DFT results

## HfSe6TiZr (Cm, #8)
HSE06 results
computed bandgap: 0.67 eV

## AlAs2Ga4Sb3 (Imm2, #44), biaxially strained by +2% in the (100) plane, cell otherwise fixed
PBEsol results
strain energy: 8.334 meV per atom
avg. in-plane stress (+ = tension): 2.575 GPa

## BaSrCrSnO6 (F-43m), +3% biaxial strain in the (001) plane
HSE03 results
magnetization M: 0.20 Bohr magnetons per atom

## merenskyite (PdTe2), [0001]–[1-100] shear strain: +2.25%
MACE-MPA-0 (machine-learned potential) results
strain energy: 0.686 meV per atom
shearing stress (τ): 0.366 GPa

## As5Bi3Te6 (Pm, #6), biaxial ε∥ = +1%, (001) plane
r²SCAN results
strain energy: 1.196 meV per atom
avg. in-plane stress (+ = tension): 0.633 GPa

## As2GeO7 (P63/m, #176)
PBEsol results
me*: 0.46 m₀

## Nb8Ti (I4/mmm, #139)
PBEsol results
electronic DOS in a window of about ±0.2 eV centered on the Fermi energy: 1.546 states/eV per atom

## HgMgTe4Zn2 (Amm2, #38)
PET-MAD-S 1.6 (machine-learned potential) results
mean atomic volume: 31.4 A^3/atom

## Ni2AuCuSn4 (P-3m1)
PBEsol results
remark: without LO-TO splitting
highest optical phonon frequency at Γ: 240 1/cm

## Cd2S2Se3TeZn4 (Cm, #8)
r²SCANh results
computed bandgap: 1.81 eV

## NiCuPt (Imma), at 4.5 GPa
PBEsol results
magnetization M: 0.19 Bohr magnetons per atom

## C6H4F4Br2Bi2 (P-1, #2)
r²SCAN+D3(BJ) results
mean atomic volume: 17.5 A^3/atom

## C5FeO5 (C2/c, #15), at 1.5 gigapascals
HSE06+D3 results
a-axis length: 11.32 Å
b lattice parameter: 6.510 Å
lattice parameter c: 8.924 Å
ρ: 2.085 g/cc
mean distance to the closest neighbouring atom: 1.201 Å
shortest bond length from C to its first coordination sphere: 1.140 Å
measured: C5FeO5 (C2/c): a = 11.71, b = 6.8, c = 9.28 Å (X-ray diffraction, on the paper's own axes)

## Hf3S7SeSn (P3m1, #156)
PET-OMat-S+D3(BJ) (machine-learned potential) results
mean atomic volume: 22.1 A^3/atom

## Cd3MgO4 (Cmmm, #65), Immm ordering
r²SCAN0 results
remark: doubtful: it includes the strain energy of another functional's geometry
total energy with respect to the Cmmm-ordered phase: 0.012 meV per atom

## N5Ta3 (Cmcm, #63), biaxial ε∥ = -0.5%, (100) plane
r²SCAN results
a-axis length: 3.898 Å
b lattice parameter: 10.23 Å
lattice parameter c: 10.26 Å
ρ: 9.955 g/cc
mean distance to the closest neighbouring atom: 1.996 Å
shortest bond length from N to its first coordination sphere: 1.946 Å
measured: N5Ta3 (Cmcm): a = 3.893, b = 10.264, c = 10.264 Å (diffraction, on the paper's own axes); unstrained N5Ta3 (Cmcm): density 9.85 g/cm³

## CIN (R3m)
HSE06+D3 results
me*: 0.89 m₀

## AlAu2Mg (Fm-3m, #225)
TM results
mean atomic volume: 16.4 A^3/atom

## PdZn4 (Immm, #71)
PET-OMAD-S (machine-learned potential) results
G_VRH: 38.89 GPa
Hill-averaged Young's modulus: 105.0 GPa
νH: 0.349
polycrystalline longitudinal sound velocity: 4.362 km/s
polycrystalline shear wave velocity: 2.099 km/s
Debye temperature from elastic wave velocities: 292.6 K

## HfVSb (I4/mmm), -0.5% biaxial strain in the (110) plane
r²SCAN results
strain perpendicular to the (110) plane: 0.250 %

## zinc-blende OZn, [110]–[001] shear strain: +3.38%
DD-RSH-CAM results
remark: doubtful: differences from other cells or methods may come from unequal k-meshes, smearings or other settings
computed bandgap: 3.15 eV
measured: unstrained OZn (zinc blende, F-43m): band gap 3.27 eV

## Ir3Ru (Pm-3m, #221)
PBEsol results
νH: 0.229
polycrystalline longitudinal sound velocity: 5.952 km/s
polycrystalline shear wave velocity: 3.530 km/s
Debye temperature from elastic wave velocities: 484.2 K

## In2CF2 (P-3m1)
r²SCAN results
mean atomic volume: 13.1 A^3/atom

## HfFe4Pt (F-43m), spins tetrahedral
LDA results
electronic DOS in a window of about ±0.2 eV centered on the Fermi energy: 1.635 states/eV per atom
maximum local spin moment: 1.450 Bohr magnetons
total energy with respect to the ferromagnetically initialised state: 150.4 meV per Fe atom